Calculated properties

## GdPd2Ga3 (space group P6/mmm)
r2SCAN results
volume: 17.4 Å³ per atom

## Ba2IrO4 (space group I4/mmm)
r2SCAN results
volume: 15.3 Å³ per atom

## SnSe3 (space group P21/m)
PBEsol results
volume: 26.4 Å³ per atom

## BrClCs2I2Sn (space group C2/m)
PBEsol results
volume: 43.0 Å³ per atom

## Ruddlesden-Popper Ba2O4Sn
PBEsol results
volume: 16.2 Å³ per atom
expt.: volume = 16.17 Å³/atom (diffraction)

## Au8CuGe2 (space group C2/m)
PET-OMat-S (machine-learned potential) results
volume: 17.9 Å³ per atom

## InMgPt (space group F-43m)
r2SCAN results
volume: 21.0 Å³ per atom

## Co3NiTaZr (space group R3m)
PBEsol results
volume: 12.7 Å³ per atom

## Al8Ir2V (space group Immm)
MACE-MPA-0 (machine-learned potential) results
volume: 14.9 Å³ per atom

## AlAsB3PSb2 (space group Pm)
PBEsol results
volume: 17.5 Å³ per atom

## Li4NpO5 (space group I4/m)
r2SCAN results
volume: 9.8 Å³ per atom

## Sr2Cu2In2Se5S (space group Cm)
PET-OMat-S (machine-learned potential) results
volume: 23.9 Å³ per atom